{"formula": "SrIr₂Zn₉", "sg": "I4₁/amd", "xc": "r2SCAN meta-GGA", "net moment [μB per atom]": 0.00}
{"formula": "Cu2MgO4", "sg": "I41/amd", "xc": "r2SCAN+U+rVV10", "net moment [μB per atom]": 0.00}
{"formula": "TiTa4Re11", "sg": "Pm-3m", "xc": "r2SCAN meta-GGA", "net moment [μB per atom]": 0.00}
{"formula": "Rb₂Pb₂Se₃", "sg": "C2/c", "xc": "r2SCAN meta-GGA", "net moment [μB per atom]": 0.00}
{"formula": "La₂AgSi₃", "sg": "Fmmm", "xc": "r2SCAN meta-GGA", "net moment [μB per atom]": 0.00}
{"formula": "Cu₂MgSiS₄", "sg": "I4̄2m", "xc": "r2SCAN meta-GGA", "net moment [μB per atom]": 0.00}
{"formula": "LiGa(PO₄)F", "sg": "P1̄", "xc": "r2SCAN meta-GGA", "net moment [μB per atom]": 0.00}
{"formula": "UIrAl", "sg": "P-62m", "experiment": "saturation moment per atom 0.32 μB (magnetization)", "xc": "r2SCAN+rVV10", "net moment [μB per atom]": 0.00}
{"formula": "MnBe₂", "sg": "P6₃/mmc", "xc": "r2SCAN meta-GGA", "net moment [μB per atom]": 0.00}
{"formula": "CrFe₁₁Si₄", "sg": "R3̄m", "xc": "r2SCAN meta-GGA", "net moment [μB per atom]": 0.00}
{"formula": "Mn2TeO6", "sg": "P42/mnm", "xc": "r2SCAN meta-GGA", "net moment [μB per atom]": 0.00}
{"formula": "TlScF₆", "sg": "R3̄", "xc": "r2SCAN+rVV10", "net moment [μB per atom]": 0.00}
{"formula": "Ag₃PbS₄", "sg": "I4̄2m", "xc": "r2SCAN+rVV10", "net moment [μB per atom]": 0.00}
{"formula": "Cs₈Hg₇TcH₈F₄₈", "sg": "Cm", "xc": "r2SCAN meta-GGA", "remark": "the magnetic order is undecided", "net moment [μB per atom]": 0.04}
{"formula": "Tl₂BaSnTe₄", "sg": "I4̄2m", "xc": "r2SCAN+rVV10", "net moment [μB per atom]": 0.00}
{"formula": "CdGa₇Al₈Sb₁₆", "sg": "P1", "xc": "GGA-PBEsol", "net moment [μB per atom]": 0.00}
{"formula": "Bi2Te2O7", "sg": "C2/m", "xc": "r2SCAN meta-GGA", "net moment [μB per atom]": 0.00}
{"formula": "ZrSn₂S₄", "sg": "Pbam", "xc": "r2SCAN+rVV10", "net moment [μB per atom]": 0.00}
{"formula": "ScTi₂Al₅", "sg": "I4/mmm", "xc": "r2SCAN meta-GGA", "net moment [μB per atom]": 0.00}
{"formula": "LaRu2Al2B", "sg": "P4/mmm", "xc": "r2SCAN meta-GGA", "net moment [μB per atom]": 0.00}
{"formula": "Mg₇BeAl₁₆Ge₈N₃₂", "sg": "I4̄2m", "xc": "r2SCANh", "net moment [μB per atom]": 0.00}
{"formula": "Pd₆Ag₂S", "sg": "Fm3̄m", "xc": "r2SCAN meta-GGA", "net moment [μB per atom]": 0.00}
{"formula": "Bi7Al16NbSe32", "sg": "I4", "xc": "r2SCAN meta-GGA", "remark": "the magnetic order is undecided", "net moment [μB per atom]": 0.04}
{"formula": "Ba₃SrTi₄O₁₂", "sg": "I4mm", "xc": "r2SCAN meta-GGA", "net moment [μB per atom]": 0.00}